formula, symmetry, system, measured, method, remark, result
tetragonal SrCu2Te2, I4/mmm, uniaxially strained by -1.2% along [100], -, DFT-PBEsol, -, E_strained − E_unstrained 1.040 meV/atom; applied uniaxial stress (σ > 0 for tension) -1.131 GPa
tetragonal Ga2S2Te, I4_1md, "+1.5% (110) biaxial strain, out-of-plane dimension fixed", -, r2SCAN50, -, calculated energy band gap 5.45 eV
AuCdAlTe3, Cm, -, -, MACE-MPA-0 (machine-learned potential), -, bulk modulus B 42 GPa
monoclinic Cs2SrPb2Se4, C2/m, -, -, DFT-HSE06, -, bulk modulus B 17 GPa
tetragonal LaPt5P, P4/mmm, -, -, PET-OMat-S (machine-learned potential), without LO-TO splitting, highest-frequency Γ mode without LO–TO splitting 288 cm^-1
orthorhombic CoCuPd8, Cmmm, at p = 9 GPa, -, DFT-PBEsol, -, N(E) within ~0.2 eV of EF 1.493 states/eV per atom; spin polarisation of the electronic states near the Fermi level -36.50 %; largest local spin magnetic moment μ_spin 2.085 μ_B
rhombohedral InAl4N2P3, R3m, -, -, DFT-PBEsol, -, heat of formation -0.49 eV/atom
tetragonal ordered Mg0.4Hg0.2Zn0.4Se, I-4m2, at p = 1 GPa, -, DFT-PBEsol, doubtful, "orientationally averaged electronic relative permittivity εr,∞ 7.031; direction-averaged n(0) 2.652"
tetragonal FrRb2TaO4, I-42m, -, -, DFT-HSE06, -, calculated minimum direct energy gap 4.730 eV
tetragonal IrCu3, I4/mmm, -, -, DFT-PBEsol, -, bulk modulus B 216 GPa
rhombohedral Na3MnH6, R-3, "-3.6% (11-20) biaxial strain, out-of-plane dimension fixed", -, DFT-PBEsol, -, largest local spin magnetic moment μ_spin 1.656 μ_B; E_strained − E_unstrained 7.343 meV/atom; half-trace of the in-plane stress tensor (compression negative) -3.356 GPa
trigonal Pb3Sn3S2Se4, P-3m1, uniaxially strained by +0.75% along [1-100], -, SG4, -, mean atomic volume 26.2 Å³/atom
rhombohedral LaIr, R-3m, -, -, optB88-vdW, -, min. optical phonon freq. at Γ (imag. as negative) 66.21 cm^-1
rhombohedral ordered GaP0.8Sb0.2, R3m, -, -, MS0, -, mean atomic volume 21.8 Å³/atom
tetragonal BeO, I4/m, -, "BeO (wurtzite, P63mc): band gap = 10.6 eV", DFT-HSE06, -, calculated energy band gap 8.29 eV
rhombohedral ordered CdSe0.8Te0.2, R3m, -, -, Stillinger-Weber (force field), -, min. optical phonon freq. at Γ (imag. as negative) 36.94 cm^-1
tetragonal Ag4NiZn3, P4/mmm, -, -, DFT-r2SCAN, -, mean atomic volume 15.0 Å³/atom
CuRh2Al, Fm-3m, -, -, RPA@PBEsol, doubtful: it includes the strain energy of another functional's geometry, heat of formation -0.53 eV/atom
triclinic ZnCdHgO3, P1, -, -, DFT-PBEsol, -, crystal density 7.950 g cm⁻³; mean nearest-neighbour distance 2.042 angstrom; lattice parameter along the a axis 5.905 angstrom; lattice parameter b 5.987 angstrom; c-axis length 6.079 angstrom; average nearest-neighbor distance around Cd (CN = 4) 2.188 angstrom
Mg2Co3As, R-3m, -, -, DFT-r2SCAN, -, total magnetic moment per atom 0.40 μ_B/atom
cubic IrSbTe, P2_13, -, -, PET-MAD-S 1.6 (machine-learned potential), -, heat of formation -0.48 eV/atom
triclinic AlPS3Se, P1, +1.6% isotropic strain within the (001) plane, -, DFT-r2SCAN, -, lattice parameter along the a axis 5.731 angstrom; lattice parameter b 5.838 angstrom; c-axis length 5.899 angstrom; crystal density 2.668 g cm⁻³; mean nearest-neighbour distance 2.120 angstrom; shortest Al–neighbor distance in the first coordination shell 2.277 angstrom
Na2Cu2TiTe4, C2/m, -, -, DFT (LDA), -, N(E) within ~0.2 eV of EF 0.346 states/eV per atom
trigonal SrZn2Bi2, P-3m1, -, -, DFT-r2SCAN, -, lattice parameter along the a axis 4.634 angstrom; c-axis length 7.860 angstrom; crystal density 7.229 g cm⁻³; mean nearest-neighbour distance 2.912 angstrom
cubic HfTaNbCu, F-43m, -, -, OFR2, -, calculated energy band gap 0.00 eV
orthorhombic Co3Al2Ge2, Immm, -, -, r2SCAN+rVV10, -, N(E) within ~0.2 eV of EF 0.407 states/eV per atom
tetradymite-type Bi2Te2Se, -, -, "highest zone-centre phonon = 155 cm⁻¹ (at 10 K, by Raman scattering, on a single crystal)", GFN1-xTB (tight binding), without LO-TO splitting, highest-frequency Γ mode without LO–TO splitting 178 cm^-1
antifluorite Mg2C, -, +2.25% isotropic strain within the (110) plane, -, r2SCAN+D4, -, E_strained − E_unstrained 9.336 meV/atom; half-trace of the in-plane stress tensor (compression negative) 4.811 GPa
monoclinic CsHgBrICl, P2_1/m, -, -, PET-MAD-S 1.6 (machine-learned potential), -, Debye temperature from elastic constants 83.54 K
tetragonal NiPtAl4, P4/mmm, -, -, WC, doubtful: it includes the strain energy of another functional's geometry, enthalpy of mixing ΔH_mix from the Fm-3m end members PtAl2 and NiAl2 5.931 meV/atom
tetragonal CeScSi, I4/mmm, "-3% (001) biaxial strain, out-of-plane dimension fixed", -, r2SCAN+SOC, -, total magnetic moment per atom 0.59 μ_B/atom
hexagonal Mg2LaHgP3, P6_3/mmc, -, -, DFT-PBEsol, -, shear modulus (VRH average) 29.78 GPa; VRH-averaged elastic modulus E 77.35 GPa; C11 124.4 GPa; C12 50.91 GPa; C13 32.43 GPa; C33 102.7 GPa